tetragonal MgGa2GeN4 (I-42m, no. 121) by r²SCAN+rVV10 → bulk modulus 184 GPa
rhombohedral Mg2GaSbO6 (R3, no. 146) by DFT (r2SCAN) → bulk modulus 184 GPa
monoclinic HfNb2C2 (C2/c, no. 15) by DFT (r2SCAN) → bulk modulus 217 GPa
Sr3Ni2H9 (P-3m1) by DFT (r2SCAN) → bulk modulus 60 GPa
orthorhombic CsS4 (Pbcm, no. 57) by r²SCAN+rVV10 → bulk modulus 15 GPa
orthorhombic HfTiO4 (P2_12_12, no. 18) by DFT (r2SCAN) → bulk modulus 219 GPa; vs measured: HfTiO4 (columbite-type (alpha-PbO2), disordered cations, Pbcn): bulk modulus = 147 GPa (ceramic, 300 K, high-pressure x-ray diffraction)
Pr4CoSn8 (Pmm2) by DFT (r2SCAN) → bulk modulus 59 GPa
tetragonal Mo2Si (I4/mcm, no. 140) by DFT (r2SCAN) → bulk modulus 260 GPa
tetragonal TiZn2Sn (P4/mmm, no. 123) by DFT (r2SCAN) → bulk modulus 106 GPa
Mg14AlSn (P-6m2) by DFT (r2SCAN) → bulk modulus 43 GPa
tetragonal Ti6Ga2C (P4/mmm, no. 123) by DFT (r2SCAN) → bulk modulus 136 GPa
NiTa2O6 (P42/mnm) by DFT (r2SCAN) → bulk modulus 210 GPa
cubic LiCu2 (Fd-3m, no. 227) by DFT (r2SCAN) → bulk modulus 85 GPa
Na2Ca2Ta3O10 (I4/mmm) by DFT (r2SCAN) → bulk modulus 132 GPa
Li2ZnSiTe4 (I-42m) by r²SCAN+rVV10 → bulk modulus 34 GPa
double perovskite Sr2YSbO6 by DFT (r2SCAN) → bulk modulus 145 GPa
YInTe2 (R-3m) by r²SCAN+rVV10 → bulk modulus 33 GPa
monoclinic YSb3Se6 (P2_1/m, no. 11) by r²SCAN+rVV10 → bulk modulus 32 GPa
monoclinic Cd2Ge2AsP3 (C2, no. 5) by r²SCAN+rVV10 → bulk modulus 73 GPa
tetragonal CaCr4C4 (I4/m, no. 87) by DFT (r2SCAN) → bulk modulus 188 GPa
tetragonal Ti5In4Al (P4/mmm, no. 123) by DFT (r2SCAN) → bulk modulus 101 GPa
rhombohedral Mn3FeS6 (R-3, no. 148) by DFT (r2SCAN) → bulk modulus 55 GPa
orthorhombic Y3Cu4Ge4 (Immm, no. 71) by DFT (r2SCAN) → bulk modulus 106 GPa
orthorhombic La3NiGe2 (Pnma, no. 62) by DFT (r2SCAN) → bulk modulus 56 GPa